Simulation summary

MnFeRuNi5 in No. 25 by DFT (PBEsol) -> volume 11.0 Å3/atom
La2Ti2O5S in No. 123 by MACE-MPA-0 (machine-learned potential) -> volume 14.0 Å3/atom
LaPt3Ga2 in No. 191, +2% biaxial strain in the (0001) plane by WC -> mean density of states in a window of roughly ±0.2 eV centred on EF 0.377 states/eV per atom, ΔE vs. the undeformed cell 11.49 meV atom⁻¹, average in-plane stress (tensile positive) 4.914 GPa
zinc-blende AlN by r2SCAN meta-GGA -> Poisson's ratio (Hill) 0.237, theoretical Vickers hardness (Hv, empirical model) 20.33 GPa, longitudinal wave velocity of the polycrystalline aggregate 10.94 km s⁻¹, polycrystalline transverse sound velocity 6.419 km s⁻¹, ΘD (elastic) 970.0 K [observed: AlN (P63mc): Poisson's ratio = 0.24 (ceramic, 298 K, hot-pressed), longitudinal speed of sound = 11 km/s, transverse speed of sound = 6.396 km/s (single crystal, average of measured single-crystal elastic constants); AlN (hexagonal, P63mc): Vickers hardness = 1200 kgf/mm²; AlN (wurtzite, P63mc): Debye temperature = 1150 K]
Pb4SSeTe2 in No. 6 by rVV10 -> volume 33.3 Å3/atom
CsCl-type RhMn by SCAN -> ΔHf -0.41 eV per atom
MgCdZn2S4 in Amm2, +3.6% biaxial strain in the (010) plane by HSE06@PBE -> calculated smallest direct gap 2.589 eV
Ag5PS4 in No. 36 by HSEsol -> calculated E_gap 1.70 eV